AgFeCl3I (P1) was studied in PBEsol, where its magnetic moment equals 0.83 μB per atom. Within HSE06+D3, an atomically thin sheet of silicon phosphide (two layers, parallel, P over Si) is found to have a lattice constant a of 3.499 Å, a mean distance to the nearest neighbour of 2.253 Å, a height between the outermost atoms of 12.18 Å and a spacing of the two layers' centres of 7.821 Å. Within r²SCAN, ZrNbC (#164) (4 + 4 superlattice) is found to have a formation energy of -0.65 eV per atom. Co2NiPdSi4 (#1) (2 + 2 superlattice) was studied in PET-OMat-S (machine-learned potential), where its volume equals 11.9 Å³ per atom. Within mBEEF, SrZnPF (#129) is found to have an onset of strong absorption (10 per μm) of 3.238 eV, a reflectance at 589 nm of 22.67 %, a refractive index at 589 nm of 2.818, an extinction coefficient at 589 nm of 0.007, a refractive index at 193 nm of 0.882 and an extinction coefficient at 193 nm of 2.272. Within TM, Ti3Sn (Pm-3m) (remark: doubtful: it includes the strain energy of another functional's geometry) is found to have a formation energy of -0.37 eV per atom. V2CoNiSi2 (#187) (1 + 1 superlattice) was studied in PET-OMat-S (machine-learned potential), where its formation energy equals -0.50 eV per atom. Within r²SCAN, Sc2SiSe (#63) is found to have a formation energy of -1.38 eV per atom. Within PBEsol, Pd3Se (#63) is found to have a volume of 15.9 Å³ per atom. MnVFeSi (F-43m) (1 + 1 superlattice) was studied in PBEsol (remark: not the ground state), where its magnetic moment equals 0.80 μB per atom. LaRhBN (P4/nmm) was studied in TM, where its formation energy equals -1.16 eV per atom. Within r²SCAN, ordered Fe2In0.5Ga0.5 (#164) (2 + 2 superlattice) is found to have a magnetic moment of 1.69 μB per atom. In the lab, ZnSe (F-43m) shows a volume of 22.76 Å³/atom (diffraction). Within SevenNet-0 (machine-learned potential), 4H-zinc selenide (#186) is found to have a volume of 23.7 Å³ per atom. Within optPBE-vdW, Ba2SbSnP (#11) is found to have a formation energy of -0.88 eV per atom. Within r²SCAN, Ba2ZrPbO6 (#12) is found to have a volume of 15.3 Å³ per atom. Within HSE06, TiNi5 (#65) is found to have a formation energy of -0.17 eV per atom. Within PBEsol, Ti10VCr (#189) (1 + 1 superlattice) is found to have a magnetic moment of 0.19 μB per atom. CoNi3Ge2 (#99) was studied in PBEsol, where its density of states within about 0.4 eV of the Fermi level equals 0.792 states/eV per atom. Within PET-OMat-S (machine-learned potential), Zr6Si2BC (#12) (1 + 1 superlattice) is found to have a volume of 17.6 Å³ per atom. Sr2Pt4SnGeSi2 (P-4m2) (1 + 1 superlattice) was studied in PET-MAD-S 1.6 (machine-learned potential), where its volume equals 19.8 Å³ per atom. Within PET-OMat-S (machine-learned potential), Mn2FeIr2CoAlGa (Pmm2) (1 + 1 superlattice) is found to have a formation energy of -0.36 eV per atom. Sr2MnZnO2SeS (#156) (2 + 2 superlattice) was studied in r²SCAN, where its onset of strong absorption (10 per μm) equals 3.832 eV, its reflectance at 589 nm equals 15.66 %, its refractive index at 589 nm equals 2.310, its extinction coefficient at 589 nm equals 0.025, its refractive index at 193 nm equals 2.239 and its extinction coefficient at 193 nm equals 1.291. Within MS-B86bl, V2Cr2GaSnC2 (#156) (1 + 1 superlattice) (remark: doubtful: it includes the strain energy of another functional's geometry) is found to have a formation energy of -0.21 eV per atom. Hf4InGaC2 (R-3m) (2 + 2 superlattice) was studied in r2SCAN+SOC (remark: doubtful: it includes the strain energy of another functional's geometry), where its formation energy equals -0.83 eV per atom. Within PBEsol, ZnCdTi2O6 (#146) (2 + 2 superlattice) is found to have a formation energy of -2.34 eV per atom. Within GLLB-SC, Cd2Mg4S2Te3Se (#8) is found to have an electron effective mass of 0.20 electron masses. Within rev-vdW-DF2, niobium disulfide (#186) is found to have a density of states within about 0.4 eV of the Fermi level of 0.519 states/eV per atom. Mn2C (#140) was studied in PBEsol (remark: doubtful: the average over energy may be far from the value at the Fermi level itself, and can even change the other way), where its density of states within about 0.4 eV of the Fermi level equals 1.079 states/eV per atom. Within PET-OMat-S (machine-learned potential), Hf4Fe3Ir (#123) is found to have an elastic constant C44 of 65.28 GPa, a highest zone-centre vibration of the computed cell of 216.9 cm⁻¹, a Poisson's ratio (Hill average) of 0.328, a longitudinal speed of sound in a polycrystal of 4.306 km/s, a transverse speed of sound in a polycrystal of 2.178 km/s and an elastic Debye temperature of 288.4 K. AgPtCu2 (#10) (3 + 3 superlattice) was studied in PET-OMat-S (machine-learned potential), where its formation energy equals -0.01 eV per atom. In the lab, FeCoRuGe (F-43m) shows a saturation moment per atom of 1.25 μB (5 K, isothermal magnetisation). Within PBEsol, FeCoRuGe (#216) (1 + 1 superlattice) is found to have a magnetic moment of 1.15 μB per atom. Within LDA, ordered HgSe0.25Te0.75 (#156) is found to have a theoretical band gap of 0.00 eV.